Calculated properties

Calculations on Mn2Ir2Al in R-3m with r²SCAN yield a volume of 13.8 Å³/atom.
With r2SCAN+rVV10, we obtain for KH3PO4F in P3 a volume of 10.9 Å³/atom. As measured, KH3PO4F (P21/c) has a volume of 11.91 Å³/atom (250 K, diffraction).
Calculations on K₂CaMgP₂ in Ibam with r2SCAN+rVV10 yield a volume of 27.7 Å³/atom.
Calculations on CuNb2O6 in P21/c with r²SCAN yield a volume of 11.5 Å³/atom. In experiments on CuNb2O6 (Pbcn), the volume is 11.26 Å³/atom (diffraction).
Calculations on Y3Ge5 in Fdd2 with r²SCAN yield a volume of 21.5 Å³/atom.
Calculations on BaAgSn in P63/mmc with r²SCAN yield a volume of 30.8 Å³/atom.
With r²SCAN, we obtain for Eu₂Nb₂O₇ in Fd3̄m a volume of 13.5 Å³/atom.
Calculations on MoO₃ in P6₃ with r²SCAN yield a volume of 12.2 Å³/atom. Experiment gives MoO3 (Pnma) a volume of 12.69 Å³/atom (diffraction).
Calculations on Fe₃O₄F in C2 with r2SCAN+U yield a volume of 10.5 Å³/atom.
With r2SCANh, we obtain for CsCaSb in P4/nmm a volume of 43.6 Å³/atom.
With HSE06, we obtain for LaTaO4 in P2/c a volume of 13.8 Å³/atom. When LaTaO4 (Cmc21) is measured, the volume is 13.70 Å³/atom (diffraction).
With r2SCAN+rVV10, we obtain for Cs3GaTe3 in P-62m a volume of 47.9 Å³/atom.